As measured, ZnS (P63mc) has a = 3.814, c = 12.46 Å (4H). As measured, ZnS (wurtzite, P63mc) has a density of 4.1 g/cm³ (synthetic).
Task: estimate the PBE result for 4H-ZnS (P63mc).
Answer: a-axis lattice constant 3.848 Å, unit-cell edge length c 12.60 Å, mass density 4.006 g/cm3, ⟨d_NN⟩ 2.358 Å and mean bond length at the S site for 4-fold coordination 2.358 Å

Experimentally, AsNaSe2 (gamma, monoclinic Pc) has a band gap of 1.87 eV (powder, 300 K, diffuse reflectance).
Q: What does GW (G0W0@PBE) give for AsNaSe2 (Cm, No. 8)?
A: The theoretical band gap is 1.21 eV.